Mg2Cu6C [Fm-3m]; PET-MAD-S 1.6 (machine-learned potential) (remark: without LO-TO splitting); highest zone-center phonon frequency 545 cm-1
cubic lithium zinc phosphide [#216]; DFT-PBEsol (remark: without LO-TO splitting); highest zone-center phonon frequency 379 cm-1; vs measured: highest zone-centre phonon = 363 cm⁻¹ (Raman scattering)
orthorhombic Pb2PtCaO6 [#65], +3% uniaxial strain along [100]; MACE-MPA-0 (machine-learned potential) (remark: without LO-TO splitting); highest zone-center phonon frequency 525 cm-1
CaCd2Zn2S5 [R3m]; PET-OMAD-S (machine-learned potential) (remark: without LO-TO splitting); highest zone-center phonon frequency 367 cm-1
rhombohedral V2MoC2 [#166], on the lattice of ZrV2C2; PET-MAD-S 1.6 (machine-learned potential) (remark: without LO-TO splitting); highest zone-center phonon frequency 599 cm-1
orthorhombic ZnHgBeS3 [#44], +1.5% biaxial strain in the (100) plane, other dimensions held; r²SCAN+D4 (remark: without LO-TO splitting); highest zone-center phonon frequency 532 cm-1
monoclinic NiRuSi2 [#8]; DFT-PBEsol (remark: without LO-TO splitting); highest zone-center phonon frequency 442 cm-1
MgZnGeS4 [I-4]; DFT-r2SCAN (remark: without LO-TO splitting); highest zone-center phonon frequency 388 cm-1
inverse Heusler Mn2RuSn [F-43m]; PET-OMat-S (machine-learned potential) (remark: without LO-TO splitting); highest zone-center phonon frequency 221 cm-1
hexagonal GaAgSc [#187]; DFT-HSE06 (remark: without LO-TO splitting); highest zone-center phonon frequency 211 cm-1
tetragonal CuFr5O2Te [#123], -2% biaxial strain in the (110) plane; HISS (remark: without LO-TO splitting); highest zone-center phonon frequency 632 cm-1
trigonal Al3GaN3As [#156], -2.4% biaxial strain in the (0001) plane; PET-OMAD-S (machine-learned potential) (remark: without LO-TO splitting); highest zone-center phonon frequency 698 cm-1
ZrTa2C [Cmmm], +1% biaxial strain in the (001) plane; HISS (remark: without LO-TO splitting); highest zone-center phonon frequency 770 cm-1
rhombohedral cadmium oxide [#160]; DFT-r2SCAN (remark: without LO-TO splitting); highest zone-center phonon frequency 460 cm-1; vs measured: CdO (rocksalt, Fm-3m): highest zone-centre phonon = 262 cm⁻¹ (infrared measurements)
tetragonal FeCeGe3 [#107], at 7.5 GPa; PET-OMat-S (machine-learned potential) (remark: without LO-TO splitting); highest zone-center phonon frequency 346 cm-1
tetragonal SnNi3 [#139], -3% biaxial strain in the (110) plane; DFT-PBEsol (remark: without LO-TO splitting); highest zone-center phonon frequency 274 cm-1
cubic PtMgTe [#216]; DFT-PBEsol (remark: without LO-TO splitting); highest zone-center phonon frequency 227 cm-1
cubic InPd [#221], -0.8% uniaxial strain along [110]; DFT-HSE06 (remark: without LO-TO splitting); highest zone-center phonon frequency 143 cm-1
Cu3Au-type SnPt3; DFT-HSE06 (remark: without LO-TO splitting); highest zone-center phonon frequency 175 cm-1
Nb5Ag [Cmmm]; DFT-r2SCAN (remark: without LO-TO splitting); highest zone-center phonon frequency 229 cm-1
tetragonal Ge2ClF5 [#107]; DFT-PBEsol (remark: without LO-TO splitting); highest zone-center phonon frequency 578 cm-1
Co4GeSi [P4/mmm], on the lattice of Pt4GeSi; DFT-r2SCAN (remark: doubtful; without LO-TO splitting); highest zone-center phonon frequency 331 cm-1
trigonal CdAgLaSb2 [#156]; DFT-PBEsol (remark: without LO-TO splitting); highest zone-center phonon frequency 149 cm-1
MgCd2WN4 [I-42m]; PET-MAD-S 1.6 (machine-learned potential) (remark: without LO-TO splitting); highest zone-center phonon frequency 846 cm-1
cubic Ir2HfMg [#225]; DFT-PBEsol (remark: without LO-TO splitting); highest zone-center phonon frequency 312 cm-1
CrB-type tantalum monoboride; optB88-vdW (remark: without LO-TO splitting); highest zone-center phonon frequency 560 cm-1
Ga6P3AsSb2 [P3m1]; DFT-r2SCAN (remark: without LO-TO splitting); highest zone-center phonon frequency 366 cm-1
tetragonal Hf2Ge [#140], +1% uniaxial strain along [110]; DFT-r2SCAN (remark: without LO-TO splitting); highest zone-center phonon frequency 250 cm-1
rhombohedral BaLi2Na2P2 [#166]; r²SCAN+D3(BJ)-ATM (remark: without LO-TO splitting); highest zone-center phonon frequency 363 cm-1
cubic magnesium peroxide, -1.5% biaxial strain in the (001) plane; DFT-PBEsol (remark: without LO-TO splitting); highest zone-center phonon frequency 917 cm-1
monoclinic ordered Zr0.5Ti0.5NbN [#6]; PET-OMat-S (machine-learned potential) (remark: without LO-TO splitting); highest zone-center phonon frequency 572 cm-1
trigonal Zn2MgSe3 [#156]; DFT (LDA) (remark: without LO-TO splitting); highest zone-center phonon frequency 320 cm-1